Calculated properties

Nb₂C (P3̄m1, no. 164) by PBEsol → volume 13.8 Å³/atom
MoAs₂ (Cmc2₁, no. 36), under biaxial strain of +2% in the (001) plane by PET-OMat-S (machine-learned potential) → volume 17.7 Å³/atom; vs observed: unstrained MoAs2 (C2): volume 16.77 Å³/atom (diffraction)
ScInSi2O7 (Imma), -3% biaxial strain in the (001) plane by PET-MAD-S 1.6 (machine-learned potential) → volume 8.9 Å³/atom
FeCoAl₂ (P4/mmm, no. 123), P4/mmm ordered phase, 33% dissimilar pairs by r2SCAN+rVV10 (remark: doubtful) → volume 11.5 Å³/atom
Sc2Al3SiGe (P1) by r2SCAN+D3(BJ) → volume 16.9 Å³/atom
KLi₂LaBi₂ (P3̄m1, no. 164) by PBEsol → volume 29.7 Å³/atom
Fe₂Mn (Immm, no. 71) by PBEsol (remark: not the ground state; doubtful) → volume 10.3 Å³/atom
Nb₂WReS₈ (Pmm2, no. 25), Pmm2 ordered phase, 57% dissimilar pairs by r2SCAN+rVV10 → volume 18.6 Å³/atom
InGa2NSb2 (Cm) by r2SCAN → volume 23.4 Å³/atom
SrCaMg₄O₆ (C2/m, no. 12) by PET-MAD-S 1.6 (machine-learned potential) → volume 11.8 Å³/atom
CsCuAs (C2/m, no. 12), under biaxial strain of -0.5% in the (100) plane by r2SCAN+D3(BJ) → volume 30.2 Å³/atom
Mg3BN3 (P4/mmm) by PET-MAD-S 1.6 (machine-learned potential) → volume 10.7 Å³/atom; vs observed: Mg3BN3 (P63/mmc): volume 12.46 Å³/atom (diffraction)
Zn₅HgSe₃Te₃ (P3m1, no. 156) by PBEsol → volume 26.2 Å³/atom
bcc Ag, under 10 GPa by AM05 → volume 15.8 Å³/atom; vs observed: Ag (Fm-3m) at ambient pressure: volume 16.87 Å³/atom (diffraction)
TiMoSnS₆ (R3, no. 146) by r2SCAN+rVV10 → volume 20.7 Å³/atom
MgLa3Ru (Pm-3m), +1% biaxial strain in the (001) plane by PET-MAD-S 1.6 (machine-learned potential) → volume 33.9 Å³/atom
Mg₃FeO₄ (Cmmm, no. 65) by PBEsol (remark: not the ground state) → volume 9.5 Å³/atom
SnCdS₂ (R3̄m, no. 166), under 1.5 GPa by PET-MAD-S 1.6 (machine-learned potential) → volume 21.9 Å³/atom
Li₂Ge₄O₉ (Pca2₁, no. 29) by PBEsol → volume 11.5 Å³/atom; vs observed: volume 11.36 Å³/atom (298 K, diffraction)
C2H2N4O12 (P21/c), -2.4% biaxial strain in the (010) plane by r2SCAN+D3(BJ) → volume 10.9 Å³/atom; vs observed: unstrained C2H2N4O12 (P21/c): volume 11.43 Å³/atom (173 K, diffraction)
2H-GaP, under 4 GPa by GFN1-xTB (tight binding) → volume 21.4 Å³/atom; vs observed: GaP (F-43m) at ambient pressure: volume 20.24 Å³/atom (diffraction)
InAl2Ga2Sb5 (Cc) by r2SCAN → volume 30.3 Å³/atom
Ga₂TeSe (P3m1, no. 156) by PBEsol+D3 → volume 26.3 Å³/atom
Pd5ZnSb (P4/mmm) by PET-OMAD-S (machine-learned potential) → volume 16.1 Å³/atom